Calculated properties

CuAu-I-type PtMn was studied in AM05 (remark: doubtful: the run may have ended in a false, metastable or unconverged electronic or spin state), where its D(E) averaged from about 0.4 eV below to about 0.4 eV above EF equals 0.636 states/eV per atom.

Within HSE06+D3, C6Al2Cl10N2S4 (P-1, #2) (uniaxial strain ε = -2% along [001]) is found to have a volume of 23.1 Å^3/atom. When unstrained C6Al2Cl10N2S4 (P-1) is measured, the volume is 22.63 Å³/atom (293 K, diffraction).

Within PET-MAD-S 1.6 (machine-learned potential), NbW3SSe7 (Cm, #8) (remark: doubtful: it includes the strain energy of another functional's geometry) is found to have an E_f of -0.74 eV per atom.

Te (Pm-3m, #221) was studied in DFT (LDA), where its D(E) averaged from about 0.2 eV below to about 0.2 eV above EF equals 0.577 states/eV per atom and its mean Fermi velocity ⟨vF⟩ equals 15.46 10⁵ m/s.

Within GAM, Pb2Cd2SnS5 (I4mm, #107) is found to have an electron effective mass of 0.40 m₀.

Ag4Fe2Sn2Se7S (Pm, #6) (under 2 GPa) was studied in hybrid DFT (HSE06), where its theoretical band gap Eg equals 1.22 eV.

Within PBEsol+U, NaHoO2 (C2/m) (P2/m order with 50% unlike pairs) is found to have a largest atomic spin magnetic moment of 3.933 μB.

Within r2SCAN-L, Sc5SeS4 (Immm, #71) is found to have a D(E) averaged from about 0.2 eV below to about 0.2 eV above EF of 0.584 states/eV per atom.

Ag3CuAl4 (Pmmm) was studied in hybrid DFT (HSE06), where its D(E) averaged from about 0.2 eV below to about 0.2 eV above EF equals 0.272 states/eV per atom.

Within BEEF-vdW, CrCo2PtN (P4/mmm, #123) is found to have a total magnetic moment per atom of 1.04 μB per atom.

C2N4O4Te3 (C2/c, #15) (uniaxial strain ε = -2.4% along [010]) was studied in HSE06+D3, where its volume equals 18.5 Å^3/atom.

Within DFT (LDA), Ti2Ni4CdGa (P4/mmm, #123) is found to have a volume of 12.6 Å^3/atom.

Within DFT (PBEsol), Ba4Zn2Al (R-3m, #166) is found to have a bulk modulus B of 17 GPa.

Ba4BiTe2I (I4/mmm) was studied in M06-SX, where its theoretical minimum direct energy gap equals 1.117 eV and its hole effective mass (harmonic mean over directions) equals 0.356 m₀.

Fe4PtNi (Cmmm, #65) (+1.6% (001) biaxial strain, out-of-plane dimension fixed) was studied in DFT (PBEsol), where its mean nearest-neighbour (NN) spacing equals 2.537 Å, its minimum first-shell coordination distance d_min of Ni equals 2.537 Å and its d_max from Ni to its first coordination shell equals 2.624 Å.

Within HSE06+D3(BJ), NbW3Se7Te (P3m1, #156) is found to have a D(E) averaged from about 0.4 eV below to about 0.4 eV above EF of 0.211 states/eV per atom.

Ga4B3As7 (R3m) was studied in PET-OMAD-S+D3(BJ) (machine-learned potential), where its lowest optical phonon frequency at Γ (imaginary shown as negative) equals 37.27 cm⁻¹.

In2Ga2Al2SbN5 (C2, #5) was studied in DFT (r2SCAN), where its crystallographic density Dx equals 5.811 g/cm3, its mean nearest-neighbour (NN) spacing equals 2.032 Å, its lattice parameter a equals 6.910 Å, its lattice constant b equals 29.23 Å, its unit cell dimension c equals 4.898 Å and its angle β between the conventional lattice vectors a and c equals 134.7 deg.

Within r2SCAN+rVV10, hexagonal Mg2Ni (P6222, #180) is found to have a D(E) averaged from about 0.4 eV below to about 0.4 eV above EF of 0.476 states/eV per atom.

Within DFT (r2SCAN), hexagonal Co3N (+1.6% (10-10) biaxial strain, out-of-plane dimension fixed) is found to have a theoretical band gap Eg of 0.00 eV.

V5Se2 (I4/mmm, #139) was studied in DFT (LDA), where its D(E) averaged from about 0.2 eV below to about 0.2 eV above EF equals 1.002 states/eV per atom.

Within DFT (r2SCAN), Ga4N3P (Amm2) is found to have a Debye characteristic temperature from elastic data of 546.8 K.

Sr4CrFeO6 (C2/m, #12) (uniaxial strain ε = -0.8% along [001]) was studied in hybrid DFT (HSE06), where its largest atomic spin magnetic moment equals 3.487 μB.

Ca6AlSnO2 (Fm-3m) was studied in hybrid DFT (HSE06), where its theoretical band gap Eg equals 0.00 eV.